Computed values

| crystal | symmetry | theory | remark | result | experimental value |
|---|---|---|---|---|---|
| Mn₃Ta₂Ge | P6₃/mmc | r2SCAN | - | largest atom-resolved magnetic moment 2.18 Bohr magnetons; magnetisation μ_0M 0.00 T; magnitude of the spin polarization at the Fermi level 0.00 %; energy of the lowest non-ferromagnetic order relative to the ferromagnetic state -38 meV per magnetic atom | - |
| VMnFe5Co | C2/m | r2SCAN | - | largest atom-resolved magnetic moment 2.93 Bohr magnetons; magnetisation μ_0M 1.83 T; magnitude of the spin polarization at the Fermi level 17 % | - |
| VMn3 | Immm | r2SCAN | the magnetic order is undecided | largest atom-resolved magnetic moment 3.56 Bohr magnetons; magnetisation μ_0M 0.00 T; magnitude of the spin polarization at the Fermi level 0.00 % | - |
| CaIrO3 | Cmcm | r2SCAN | the magnetic order is undecided | largest atom-resolved magnetic moment 0.41 Bohr magnetons; magnetisation μ_0M 0.00 T; magnitude of the spin polarization at the Fermi level 0.00 %; energy of the lowest non-ferromagnetic order relative to the ferromagnetic state -2 meV per magnetic atom | saturation moment per atom 0.008 μB (polycrystal, 5 K, SQUID magnetometry) |
| Fe4Zn9 | I-43m | r2SCAN | - | largest atom-resolved magnetic moment 2.92 Bohr magnetons; magnetisation μ_0M 0.69 T; magnitude of the spin polarization at the Fermi level 8 %; energy of the lowest non-ferromagnetic order relative to the ferromagnetic state 7 meV per magnetic atom | - |
| gamma′-Co₄N | - | r2SCAN | - | largest atom-resolved magnetic moment 2.15 Bohr magnetons; magnetisation μ_0M 1.58 T; magnitude of the spin polarization at the Fermi level 78 %; energy of the lowest non-ferromagnetic order relative to the ferromagnetic state 120 meV per magnetic atom | Co4N (Pm-3m): ordered moment 1.75 μB (film, for Co, 17 K, polarised neutron reflectivity at 0.5 T) |
| Ba7Ca2Mn5O20 | Amm2 | r²SCAN+U | the magnetic order is undecided | largest atom-resolved magnetic moment 2.54 Bohr magnetons; magnetisation μ_0M 0.00 T; energy of the lowest non-ferromagnetic order relative to the ferromagnetic state -16 meV per magnetic atom | - |
| Lu7ThV5Re2OsB32 | Pm | r2SCAN | - | largest atom-resolved magnetic moment 0.81 Bohr magnetons; magnetisation μ_0M 0.00 T; magnitude of the spin polarization at the Fermi level 63 % | - |
| Al₂Fe₃Gd | P6/mmm | r2SCAN | - | largest atom-resolved magnetic moment 7.42 Bohr magnetons; magnetisation μ_0M 0.18 T; magnitude of the spin polarization at the Fermi level 41 %; energy of the lowest non-ferromagnetic order relative to the ferromagnetic state -122 meV per magnetic atom | - |
| half-Heusler CoVSb | - | r2SCAN | - | largest atom-resolved magnetic moment 1.56 Bohr magnetons; magnetisation μ_0M 0.24 T; magnitude of the spin polarization at the Fermi level 100 % | saturation moment per atom 0.06 μB (C1_b half-Heusler) |
| TiFe₅O₉ | Cc | r2SCAN | - | largest atom-resolved magnetic moment 3.77 Bohr magnetons; magnetisation μ_0M 0.00 T; energy of the lowest non-ferromagnetic order relative to the ferromagnetic state -235 meV per magnetic atom | - |
| FeCuBi₂O₆ | R3 | r²SCAN+U | - | largest atom-resolved magnetic moment 3.77 Bohr magnetons; magnetisation μ_0M 0.29 T; energy of the lowest non-ferromagnetic order relative to the ferromagnetic state -198 meV per magnetic atom | - |
| NiPbNa₂O₄ | P2/m | r²SCAN+U | - | largest atom-resolved magnetic moment 1.71 Bohr magnetons; magnetisation μ_0M 0.00 T; energy of the lowest non-ferromagnetic order relative to the ferromagnetic state -3 meV per magnetic atom | - |
| Mg2RuIrO6 | R3 | r2SCAN | - | largest atom-resolved magnetic moment 1.30 Bohr magnetons; magnetisation μ_0M 0.00 T; energy of the lowest non-ferromagnetic order relative to the ferromagnetic state -9 meV per magnetic atom | - |
| TiNiTl₂O₆ | P2₁/c | r²SCANh | - | largest atom-resolved magnetic moment 1.69 Bohr magnetons; magnetisation μ_0M 0.00 T; energy of the lowest non-ferromagnetic order relative to the ferromagnetic state -4 meV per magnetic atom | - |
| NiMn4N5 | R-3m | r2SCAN | - | largest atom-resolved magnetic moment 3.35 Bohr magnetons; magnetisation μ_0M 0.00 T; magnitude of the spin polarization at the Fermi level 0.00 %; energy of the lowest non-ferromagnetic order relative to the ferromagnetic state -99.2 meV per magnetic atom | - |